DFT results

Calculations on Ga<sub>2</sub>K<sub>2</sub>IBr<sub>5</sub> (P1, No. 1) with DFT (PBEsol) (remark: doubtful) yield an ε(0) of 14.
Calculations on OsMoTa<sub>2</sub> (Fm-3m, No. 225) with DFT-LDA yield a D(E) averaged from about 0.2 eV below to about 0.2 eV above E<sub>F</sub> of 0.287 states/eV per atom and an average electron speed at the Fermi level of 4.946 10⁵ m/s.
Calculations on Sn<sub>3</sub>Ge<sub>4</sub>Si<sub>3</sub> (Imm2, No. 44) (+0.75% biaxial strain parallel to (001)) with HSE06 hybrid DFT yield a lattice parameter a of 4.184 Å, a unit-cell edge length b of 4.184 Å, a c lattice constant of 29.22 Å, a D<sub>calc</sub> of 4.745 g/cm³, an average nearest-neighbor distance of 2.535 Å and a min. Si–1NN distance of 2.471 Å.
With DFT (PBEsol), we obtain for Al<sub>3</sub>Pd<sub>2</sub>U (P6/mmm, No. 191) (remark: not the ground state) a D(E) averaged from about 0.2 eV below to about 0.2 eV above E<sub>F</sub> of 1.420 states/eV per atom, a spin polarization near the Fermi level of 70.94 % and a highest spin moment of any atom of 1.970 μB. Experiment gives it an ordered moment of 0.85 μB (hexagonal, for U).
Calculations on AuAs<sub>3</sub>O<sub>6</sub> (P2/m, No. 10) with SevenNet-l3i5+D3(BJ) (machine-learned potential) (remark: doubtful: it relaxed to a cell whose proportions differ from the given one's by over 8%; without LO-TO splitting) yield an ω<sub>max</sub>(Γ) of 654 1/cm.
Calculations on BiIrPb<sub>2</sub>O<sub>6</sub> (R-3, No. 148) with r2SCAN meta-GGA (remark: without LO-TO splitting) yield an ω<sub>max</sub>(Γ) of 633 1/cm.
With B3LYP, we obtain for Zn<sub>2</sub>PbCaO<sub>2</sub>S<sub>2</sub> (P3m1, No. 156) a calculated VBM–CBM gap of 3.8 eV.
Calculations on Rb3Cs3Cd6AsP5 (P31m) with DFT-LDA (remark: doubtful: it includes the strain energy of another functional's geometry) yield a formation energy from the elements of -0.4 eV per atom.
Calculations on WTa<sub>6</sub>Si (Pm-3, No. 200) with HSE06 hybrid DFT yield a D(E) averaged from about 0.2 eV below to about 0.2 eV above E<sub>F</sub> of 0.529 states/eV per atom, a Hill-averaged shear modulus G<sub>H</sub> of 96.62 GPa, a Young's modulus (Voigt–Reuss–Hill average) of 252.4 GPa, a single-crystal elastic constant C11 of 355.1 GPa, a single-crystal elastic constant C12 of 148.2 GPa and a single-crystal elastic constant C44 of 92.35 GPa.
Calculations on HgCoTi<sub>4</sub> (P4/mmm, No. 123) with WC yield a D(E) averaged from about 0.2 eV below to about 0.2 eV above E<sub>F</sub> of 0.710 states/eV per atom, a spin polarization near the Fermi level of -1.21 %, a highest spin moment of any atom of 0.489 μB, a spin-orbit-induced magnetic anisotropy energy (positive for an easy axis) of 0.000 meV per atom, a MAE per unit volume (positive for easy-axis anisotropy) of -0.004 MJ/m³ and a M<sub>orb</sub> for the most magnetic atomic species of 0.019 μB.
Calculations on Ga<sub>4</sub>TeSe<sub>3</sub> (Cm, No. 8) (uniaxial strain ε = +2.4% along [010]) with r2SCAN+D3(BJ) yield a lattice parameter a of 13.19 Å, a unit-cell edge length b of 7.851 Å, a c lattice constant of 9.168 Å, a D<sub>calc</sub> of 5.049 g/cm³, an average nearest-neighbor distance of 2.469 Å and a min. Te–1NN distance of 2.622 Å.
Calculations on NiFe<sub>3</sub>S<sub>6</sub> (R-3, No. 148) with r2SCAN meta-GGA (remark: doubtful: it includes the strain energy of another functional's geometry) yield a formation energy from the elements of -0.3 eV per atom.